hybrid DFT (HSE06) run on Ag2InBSe4 (#82), P dopant on a Se site (P_Se), 1 in 16 (remark: doubtful: a missing or small moment may come from starting with too little spin, or none) finished: computed maximum bandgap in the neighbourhood of the Fermi energy = 1.171 eV, computed ε(lowest unoccupied) − ε(highest occupied) = 0.000 eV
DD-r2SCANH run on CaTi2O4-type MgAl2O4, B dopant on an Al site (B_Al), 1 in 12 finished: computed maximum bandgap in the neighbourhood of the Fermi energy = 8.690 eV, computed ε(lowest unoccupied) − ε(highest occupied) = 8.690 eV
HISS run on Ag3AsS4 (#31) (remark: doubtful) finished: computed maximum bandgap in the neighbourhood of the Fermi energy = 2.309 eV
HLE17 run on KAgCO3 (#73), Ga dopant on a C site (Ga_C), 1 in 4 finished: computed maximum bandgap in the neighbourhood of the Fermi energy = 3.020 eV, computed ε(lowest unoccupied) − ε(highest occupied) = 0.000 eV
hybrid DFT (HSE06) run on BaMg2Sb2 (#139), neutral Sb monovacancy (V_Sb), 45-atom cell finished: computed maximum bandgap in the neighbourhood of the Fermi energy = 0.653 eV, net magnetic moment of the simulation cell (spin only) = 1 μ_B, largest local spin magnetic moment μ_spin = 0.062 μ_B
DFT (LDA) run on Sb3AsS6, I dopant on a S site (I_S) (site 4 of 6) in a sheet, 1 in 18 finished: computed maximum bandgap in the neighbourhood of the Fermi energy = 0.646 eV, computed ε(lowest unoccupied) − ε(highest occupied) = 0.000 eV
HISS run on Cs2Al2P2S (#12), neutral P on the S site (P_S), 35-atom cell finished: computed maximum bandgap in the neighbourhood of the Fermi energy = 1.904 eV, computed ε(lowest unoccupied) − ε(highest occupied) = 1.904 eV, net magnetic moment of the simulation cell (spin only) = 1 μ_B, largest local spin magnetic moment μ_spin = 0.469 μ_B
hybrid DFT (HSE06) run on Ba2VPO7 (Cm) finished: computed maximum bandgap in the neighbourhood of the Fermi energy = 5.046 eV, computed ε(lowest unoccupied) − ε(highest occupied) = 5.046 eV
HSE06+D3(BJ) run on ordered HfS0.25Se0.75Te (#6), neutral Hf monovacancy (V_Hf) (site 1 of 4), 24-atom cell finished: computed maximum bandgap in the neighbourhood of the Fermi energy = 0.286 eV, computed ε(lowest unoccupied) − ε(highest occupied) = 0.286 eV
hybrid DFT (HSE06) run on BeP2 (#15) finished: computed maximum bandgap in the neighbourhood of the Fermi energy = 1.570 eV, computed ε(lowest unoccupied) − ε(highest occupied) = 1.570 eV
DFT (r2SCAN) run on B3 BeTe, P dopant on a Te site (P_Te), 1 in 27 finished: computed maximum bandgap in the neighbourhood of the Fermi energy = 2.326 eV, computed ε(lowest unoccupied) − ε(highest occupied) = 0.000 eV [measured: undoped BeTe (zincblende, F-43m): band gap = 2.7 eV]
HSE06+D3(BJ) run on ordered In0.75Ga0.25Se (#8), Zn dopant on an In site (Zn_In) (site 3 of 3), 1 in 12 finished: computed maximum bandgap in the neighbourhood of the Fermi energy = 1.024 eV, computed ε(lowest unoccupied) − ε(highest occupied) = 0.000 eV
hybrid DFT (HSE06) run on Cd3Zn2SeTe4 (F222), P substituting for Te (next to 2 Cd and 2 Zn), 1 in 12 finished: computed maximum bandgap in the neighbourhood of the Fermi energy = 1.513 eV, computed ε(lowest unoccupied) − ε(highest occupied) = 0.000 eV
r2SCANh run on Cd5HgSSe5 (#146), neutral H interstitial defect (H_i), 24-atom cell finished: computed maximum bandgap in the neighbourhood of the Fermi energy = 0.823 eV, computed ε(lowest unoccupied) − ε(highest occupied) = 0.000 eV
MS0 run on Cs6Li9S2Br13 (Cm), close pair finished: computed maximum bandgap in the neighbourhood of the Fermi energy = 3.395 eV, computed ε(lowest unoccupied) − ε(highest occupied) = 3.395 eV
hybrid DFT (HSE06) run on Mg2ZnS3 (#9), In dopant on a Zn site (In_Zn), 1 in 6 finished: computed maximum bandgap in the neighbourhood of the Fermi energy = 2.638 eV, computed ε(lowest unoccupied) − ε(highest occupied) = 0.563 eV, net magnetic moment of the simulation cell (spin only) = 1 μ_B, largest local spin magnetic moment μ_spin = 0.246 μ_B
DFT (r2SCAN) run on Cs2KRhCl6 (#225) finished: computed maximum bandgap in the neighbourhood of the Fermi energy = 2.060 eV, computed ε(lowest unoccupied) − ε(highest occupied) = 2.060 eV
DFT (r2SCAN) run on CdSnO3 (#155), Ga dopant on a Cd site (Ga_Cd), 1 in 6 finished: computed maximum bandgap in the neighbourhood of the Fermi energy = 0.691 eV, computed ε(lowest unoccupied) − ε(highest occupied) = 0.000 eV [measured: undoped CdSnO3 (Pnma): band gap = 3.0 eV (powder)]
hybrid DFT (HSE06) run on wurtz-kesterite Li2ZnGeSe4 finished: computed maximum bandgap in the neighbourhood of the Fermi energy = 2.893 eV, computed ε(lowest unoccupied) − ε(highest occupied) = 2.893 eV [measured: band gap = 1.86 eV (monoclinic)]
DD-RSH-CAM run on La3CuSnS7 (#173), Se dopant on a S site (Se_S) (site 3 of 3), 1 in 28 finished: computed maximum bandgap in the neighbourhood of the Fermi energy = 3.327 eV, computed ε(lowest unoccupied) − ε(highest occupied) = 3.327 eV
DFT (r2SCAN) run on Ga3Al4As2Sb5 (#1), Ge dopant on an Al site (Ge_Al) (site 3 of 4), 1 in 8 finished: computed maximum bandgap in the neighbourhood of the Fermi energy = 0.620 eV, computed ε(lowest unoccupied) − ε(highest occupied) = 0.000 eV
AM05 run on K4HClBr2 (#10), neutral Br monovacancy (V_Br) (site 2 of 2), 32-atom cell finished: computed maximum bandgap in the neighbourhood of the Fermi energy = 2.619 eV, computed ε(lowest unoccupied) − ε(highest occupied) = 0.554 eV
HSE06+D3(BJ) run on TaOCl2Br (#12), neutral O monovacancy (V_O), 30-atom cell finished: computed maximum bandgap in the neighbourhood of the Fermi energy = 1.965 eV, computed ε(lowest unoccupied) − ε(highest occupied) = 0.950 eV, net magnetic moment of the simulation cell (spin only) = 2 μ_B, largest local spin magnetic moment μ_spin = 0.264 μ_B
hybrid DFT (HSE06) run on orthorhombic SiS2 (Ibam), Bi substituting for Si, 1 in 16 finished: computed maximum bandgap in the neighbourhood of the Fermi energy = 2.413 eV, computed ε(lowest unoccupied) − ε(highest occupied) = 1.116 eV, net magnetic moment of the simulation cell (spin only) = 1 μ_B, largest local spin magnetic moment μ_spin = 0.287 μ_B